DFT results

According to PBEsol, the (110) surface of Fe2Co2Ni (I4mm) (6.9 Å film) has a surface energy σ of 2.8 J/m^2. At the PBEsol level, Co substituting for Mg in Mg2PN3 (Cmc21) (1 in 12) (remark: doubtful) shows a calculated largest Eg near the Fermi energy of 1.237 eV. As measured, undoped Mg2PN3 (Cmc21) has a band gap of 5.0 eV (powder, diffuse reflectance).